DFT results

Ag(H2O)4+ = Ag(OH)(H2O) + 2 H2O + H+ (aqueous) / ωB97M-V/SMD//B3LYP-D4 with 12 explicit outer waters (remark: this method missed its lab check; the method's mean absolute error on like measurements is 1.6 log units) / acid dissociation constant (pKa) at 25 °C: 13.3 / ΔG°_rxn(25 °C): 76.2 kJ/mol
F on O's site in amorphous InGaZnO4 of low density (5.53 g/cm³), at an O site originally bonded to Zn at 1.96 Å, In at 2.05 Å, In at 2.07 Å / HISS (remark: a learned potential made the glass; not checked against measurements; one site in one model; the ion has left its site, so it's more like an interstitial near a neutral vacancy) / charge-state transition level (+/-) under the CBM: 0.20 eV
a-Ga2O3, reaction Ga-O + H2O → Ga-OH + H-O of one molecule with one Ga-O bond, initial state with the molecule next to one typical site: 1.84 Å bond, target Ga with 4 O neighbors, leaving O with 3 Ga neighbors, angles to the bond 114° and 114° / r²SCAN+rVV10 (remark: a learned potential made the glass; other bonds change too) / partial charge of the attacked gallium from Bader analysis: 1.95 e / atoms-in-molecules (AIM) net charge of the leaving oxygen: -1.30 e / net atomic charge of the molecule's O from Bader analysis: -1.30 e / QTAIM charge of the transferred H atom: 0.64 e
BO* dissociation to B* and O* on the Ni/Si-terminated NiSi(111) surface / RPBE//rev-vdW-DF2 (remark: not checked against measurements) / reaction energy with each species adsorbed separately: 0.07 eV
gas-phase reaction WF6 → WF5 + F / a collision-limit estimate on r²SCAN-D4//PBE0-D3(BJ) with Lindemann falloff (remark: not checked against measurements) / upper-limit log10 k (k in s⁻¹) at 300 °C with 100 Pa of N2 as bath gas: -28.7
michenerite (BiPdTe), at the r2SCAN equilibrium geometry / LAK + Boltzmann transport with a constant relaxation time (remark: the same calculation in r2SCAN missed its lab check on Hall coefficients for a constant mean free path; without dispersion, so weakly bound layers or chains may lie too far apart; the mean Hall coefficient's sign depends on the scattering that is assumed) / 295 K ordinary Hall coeff. (low field, − for electrons, + for holes): -2.05 ×10⁻¹⁰ m³/C
amorphous Ga-Zn mixed oxide with a molar Ga-to-Zn ratio of 5:1, Ga atom (bonded to 4 O; 3.25 Å from the defect) at interstitial H (charge -1; as H on metal; nearest metals Ga at 1.5 Å, Ga at 2.0 Å, Ga at 3.2 Å, Zn at 3.3 Å and Ga at 3.6 Å) / LAK on r²SCAN geometries (remark: such values missed their lab check; a learned potential made the glass; usually not the lowest form at this charge; includes a lasting rearrangement of the glass) / ⁷¹Ga quadrupolar coupling constant C_Q: -24.5 MHz
CoZn13 (C2/m) / rev-vdW-DF2 / atomic volume: 14 A^3/atom [measured: volume = 14.32 Å³/atom (diffraction)]
CH3CH adsorbed on Ru(0001) / rev-vdW-DF2 / shortest C-Ru distance (adsorbate C, surface Ru): 2.08 angstrom / shortest H-Ru distance (adsorbate H, surface Ru): 1.75 angstrom / longest intra-adsorbate C-H bond length: 1.26 angstrom / d_C–C of the adsorbed species: 1.52 angstrom
fluorite PtAl2(110) slab carrying one C adatom per surface supercell, periodic surface cell of 148 Å² / r²SCAN (remark: not checked against measurements) / share of surface-reflected electrons that conserve k∥: 0.60 / probability of electron reflection into another band: 0.33
polar o-phase (Pca21) Hf0.5Zr0.5O2 (001) film with 6 layers of metal ions and vacuum on both sides, polar axis [001], Hf planes alternating with Zr planes, adsorbed F⁻ (positive face) and F on O sites (negative face), each at a coverage of 1 per 26 Å² / HSE06 on r²SCAN+rVV10 geometries (remark: not checked against measurements; the k-mesh can miss a band edge) / ionization energy at the positive polar face: 7.21 eV / ionization potential of the negatively polarized surface: 8.10 eV / electron affinity (positive polarization face): 2.28 eV / electron affinity (EA) on the face with negative polarisation charge: 3.17 eV / theoretical VBM–CBM gap (counting any surface states): 4.9 eV
Al-Nb compound Al3Nb (I4/mmm, no. 139), Ru_Al center, Al site, Wyckoff position 4d, Al3Ti-type (D0_22) / r²SCAN + defect scattering theory (remark: not checked against measurements; only the initial slope, as a whole at.% may add far less; may not be converged with the cell's size) / direction-averaged residual resistivity per atomic percent in the dilute limit: 380 μΩ cm per at.% / Δρ0,a/c in the dilute limit: 366 μΩ cm per at.% / c-axis residual resistivity per atomic percent in the dilute limit: 408 μΩ cm per at.%
amorphous In-Ga-Zn oxide (In:Ga:Zn = 5:1:6), O atom (neighbours In at 2.09 Å (which has 6 O), In at 2.14 Å (4 O), In at 2.19 Å (6 O), In at 2.38 Å (6 O); 3.1 Å from the defect) at an O vacancy (charge +1; the missing O was bonded to 4 In; nearest metals In at 1.7 Å, In at 2.2 Å, In at 2.3 Å, In at 2.4 Å and Zn at 3.7 Å) / HSE06 on r²SCAN geometries (remark: not checked against measurements; a learned potential made the glass; it may ionize in a larger cell; this form is never the stable one in HSE06) / ¹⁷O isotropic hyperfine coupling constant: -54.6 MHz / ¹⁷O hyperfine principal value (smallest in magnitude): -47.3 MHz / intermediate-magnitude principal value of the ¹⁷O hyperfine tensor: -47.7 MHz / principal ¹⁷O hyperfine coupling constant of largest magnitude: -68.7 MHz
gas-phase DEA reaction SiHFCl + e⁻ → SiFCl⁻ + H / ωB97M-V//ωB97X-D3(BJ) (remark: not checked against measurements) / 0 K thermochemical limit for the reaction: 1.04 eV
a single Cu adatom on Cu(100) with Ta in a quarter of its top layer / r²SCAN+rVV10 (remark: this method missed its lab check on metal adatoms; the adatom is partly embedded, or the surface buckles under it; the added element's arrangement is assumed) / adsorption energy relative to the free atom (negative = bound): -4.394 eV
gas-phase reaction Rh(CH2CHCHCH2)Cp → RhCp + CH2CHCHCH2 / a collision-limit estimate on r²SCAN-D4//PBE0-D3(BJ) with Lindemann falloff (remark: not checked against measurements; the products need a change of spin) / upper-limit log10 k (k in s⁻¹) at 300 °C with 100 Pa of N2 as bath gas: -11.2
Si0.5Ge0.5(100)-(2×1), with one H on each dimer atom, etch step H2O2(g) → H2O (near the surface, with no covalent bond to it) + O (on its neighbour Si and the site's own Ge), with the surface's Si-Ge (the named bond) parted (the first reaction of H2O2 near the Ge-Si dimer bond of (*Ge)2(*SiH)GeH), 1.22 nm² cell / HSE06-D3(BJ)//r²SCAN+rVV10 (remark: r2SCAN+rVV10 missed its lab check on barriers; another bond may react more easily; one random arrangement of the alloy) / Ea from the adsorbed state: 1.08 eV / transition-state energy relative to the separated reactants: 0.86 eV / reverse reaction barrier: 5.48 eV / overall activation barrier (maximum energy increase from any state to a subsequent one): 1.08 eV
the reaction CH3C* → CH3* + C* on MnP-type RhSi(011) / non-spin-polarized r²SCAN+rVV10//rev-vdW-DF2 (remark: the same calculation in rev-vdW-DF2 missed its lab check; these minima needn't be the lowest) / forward barrier height from the neighboring reactant-side minimum to the saddle point: 1.821 eV / ETS − E(local minimum just after the TS): 1.357 eV
gas-phase dissociation AcOtBu⁺ → tBu⁺ + OAc, parent molecule: tert-butyl acetate / ωB97M-V//ωB97X-D3(BJ) (remark: not checked against measurements) / dissociation energy (T = 0 K): 0.89 eV
zinc blende AlAs (F-43m, no. 216), N_As center, 1 × 10²⁰ neutral defects per cubic centimeter / r²SCAN + T-matrix and Boltzmann transport (remark: this method missed its lab check) / average defect scattering rate of 0.5 THz phonons from the force-constant difference alone: 0.0031 ns⁻¹ / average defect scattering rate of 1 THz phonons from the force-constant difference alone: 0.073 ns⁻¹ / average defect scattering rate of 1.5 THz phonons from the force-constant difference alone: 0.74 ns⁻¹ / average defect scattering rate of 2 THz phonons from the force-constant difference alone: 4.0 ns⁻¹ / average defect scattering rate of 3 THz phonons from the force-constant difference alone: 40 ns⁻¹ / average defect scattering rate of 4 THz phonons from the force-constant difference alone: 93 ns⁻¹
FeF(H2O)5²⁺ (aq), geometry: octahedral, multiplicity: 6 / ωB97M-V/SMD//B3LYP-D4 with no outer waters / Fe–F Wiberg bond index: 0.53 / smallest Wiberg bond order among the Fe–OH2 bonds: 0.20 / maximum iron–water bond order (Wiberg): 0.24
pristine Mo(110), S atom (bonded to H and C, and to 2 Mo of the surface) of intact adsorbed EtSH, surface concentration Γ = 0.89 nm⁻² / r²SCAN ΔSCF on r²SCAN+rVV10 geometries (remark: not checked against measurements; at best metastable, as a reacted form is lower) / core-level S 2p3/2 binding-energy shift (relative to S bonded to H and C in gaseous EtSH, after adding the adsorbate-free surface's work function): -0.51 eV / initial-state part of the S 2p3/2 shift (relative to S bonded to H and C in gaseous EtSH, after adding the adsorbate-free surface's work function): 2.81 eV / final-state (screening) part of the S 2p3/2 shift (relative to S bonded to H and C in gaseous EtSH, after adding the adsorbate-free surface's work function): -3.32 eV
pristine Rh(111), surface Rh atom (bonded to 9 Rh, and to N of the adsorbate; 0.1 Å above the adsorbate-free surface's top heavy atom) beside intact adsorbed aniline, surface concentration Γ = 1.01 nm⁻² / RPBE ΔSCF on r²SCAN+rVV10 geometries (remark: its lab check passed, but had no case like this) / Rh 3d5/2 binding energy (referenced to the Fermi level, calibrated to one measured line): 307.08 eV / EB(Rh 3d5/2) − EB(substrate Rh 3d5/2): -0.14 eV
dimer-reconstructed Si(100)-(2×1) surface with each dimer atom capped by one Br, etch step (*Si)SiBr3 → *SiBr + SiBr2(g) (SiBr2 leaving; once the site has reacted with 2 HBr), surface area of 1.18 nm² per cell / rev-vdW-DF2//r²SCAN+rVV10 (remark: r2SCAN+rVV10 missed its lab check on desorption; includes the strain of a crowded layer) / ΔE_rxn (to separated products): 0.25 eV / desorption energy of the product molecule: 0.40 eV
TiSi2(s) formation via TiI4(g) + 4 SiH3N(CH3)2(g) → TiSi2(s) + 4 CH3NCH2(g) + 2 SiI2(g) + 8 H2(g) / ωB97M-V with measured sublimation enthalpies and rev-vdW-DF2's formation energy of the solid (remark: this method missed its lab check) / reaction enthalpy at 298 K: 7.07 eV
gas-phase reaction HfCpCl3 + Si(NH2)4 → Hf(NH2)Cl3 + Si(NH2)3(cyclo[CHCHCHCHCH]), second reactant: a molecular model of an amino group; surface modeled: silicon nitride / ωB97M-V//ωB97X-D3(BJ) (remark: another of the model's groups binds in the highest saddle, which may lie too low) / Eckart-barrier tunneling enhancement factor at the highest saddle point at 100 °C: 1 / Eckart-barrier tunneling enhancement factor at the highest saddle point at 200 °C: 1 / Eckart-barrier tunneling enhancement factor at the highest saddle point at 300 °C: 1 / Eckart-barrier tunneling enhancement factor at the highest saddle point at 400 °C: 1
antimony–iridium neutral-atom pair in isolation, lowest electronic state found, unrestricted calculation / scalar-relativistic r²SCAN / net number of unpaired electrons at 1 Å: 2 / net number of unpaired electrons at 1.1 Å: 2 / net number of unpaired electrons at 1.2 Å: 2 / net number of unpaired electrons at 1.3 Å: 2 / net number of unpaired electrons at 1.4 Å: 0.00 / net number of unpaired electrons at 1.5 Å: 0.00
SiCl4 adsorbed on AlN(10-10), with one F on each top Al and one H on each top N, coverage 1.08 per nm², intact / ωB97M-V//r²SCAN+rVV10 (remark: not checked against measurements) / adsorption energy, defined as E(adsorbate/surface) − E(surface) − E(free adsorbate): -0.50 eV
bare MgO(100) surface, C atom (bonded to 3 H and N; one of 8 alike) of intact adsorbed Hf(NMe2)4, surface concentration Γ = 0.71 nm⁻² / r²SCAN+rVV10 / length of the shortest carbon–hydrogen bond: 1.09 angstrom / longest C–H bond length: 1.10 angstrom / C–N bond length: 1.46 angstrom / height h above the top non-H atom of the adsorbate-free slab: 3.2 angstrom
tin niobium sulfide SnNb3S6 (P63/mcm, no. 193), at the r2SCAN equilibrium geometry / r²SCAN + Boltzmann transport with a constant mean free path (remark: this method missed its lab check; so anisotropic that a polycrystal's value can lie far from the mean; numerically unsure, as it hardly conducts in one direction) / apparent carrier conc. n_Hall at 295 K (from magnitude of avg. RH): 0.424 ×10²² cm⁻³
dangling bond on an N atom bonded to three Ga, near the Al2SiO5–GaN(0001) interface, 1.2 Å from the Al2SiO5/N-face GaN(000-1) interface (interface 2), on the GaN side / HSE (remark: one site in one model; this method failed its lab check on Si and SiC) / Fermi level position above the GaN VBM where the stable charge state changes between 0 and -1: 1.37 eV / distance below the GaN CBM of the Fermi level at which charge states 0 and -1 have equal formation energy: 1.84 eV / 0/-1 trap level above the valence band edge of amorphous Al2SiO5: 2.32 eV / trap level (0/-1) below EC of a-Al2SiO5: 3.39 eV
the aqueous cleavage of the Si-O bond of SiF3-OB(OH)3⁻ (a cluster model of borosilicate glass) by OH⁻, 3 further explicit waters, etchant at 1 mol/L, associative path / ωB97M-V/C-PCM//B3LYP-D4 (remark: this method missed its lab check; continuum solvation is poor at so high a charge) / ΔG‡(25 °C, largest rise from reactants or any earlier minimum): 61.5 kJ/mol / log10 of the Eyring rate constant per bond (s⁻¹) at 25 °C and 1 M etchant: 2.0